DFT results

## V5Ir [#65]
MACE-MPA-0 (machine-learned potential) results
average volume per atom: 13.6 A^3/atom

## B20 NiSi [P213], -1.2% uniaxial strain along [001]
DFT-r2SCAN results
average volume per atom: 11.1 A^3/atom
measured: unstrained NiSi (Pnma): volume 12.15 Å³/atom (diffraction)

## Pd2AgSn [#123]
DFT-PBEsol results
average volume per atom: 16.5 A^3/atom

## wurtzite cadmium monosulfide [#186], -1% [0001] uniaxial strain
DFT-PBEsol results
average volume per atom: 24.6 A^3/atom
measured: unstrained CdS (P63mc): volume 25.12 Å³/atom (diffraction)

## CdHfZn [#107]
DFT (LDA) results
average volume per atom: 17.4 A^3/atom

## AuSnSb [#156]
HSEsol results
average volume per atom: 24.1 A^3/atom

## TiWAl [#63]
DFT-PBEsol results
average volume per atom: 15.4 A^3/atom

## HgZn2Se3 [Cc]
BEEF-vdW results
average volume per atom: 26.4 A^3/atom

## Sc3Tl2InSe6 [#12]
PET-MAD-S 1.6 (machine-learned potential) results
average volume per atom: 26.0 A^3/atom

## Ca2YMg3 [#123]
PET-MAD-S 1.6 (machine-learned potential) results
average volume per atom: 30.3 A^3/atom

## BaHOBr [#186]
PET-OMAD-S (machine-learned potential) results
average volume per atom: 23.2 A^3/atom

## Mg3ZnO4 [#187], under 1.5 GPa pressure
DFT-r2SCAN results
average volume per atom: 10.9 A^3/atom

## TiTaAl2 [#65]
DFT-r2SCAN results
average volume per atom: 16.3 A^3/atom

## Ga2NAs [#156], -0.5% biaxial strain parallel to (0001)
SCAN results
average volume per atom: 16.5 A^3/atom

## SnSi3 [C2/m]
PET-OMat-S (machine-learned potential) results
average volume per atom: 23.8 A^3/atom

## diyttrium triselenide [#166]
DFT (LDA) results
average volume per atom: 26.6 A^3/atom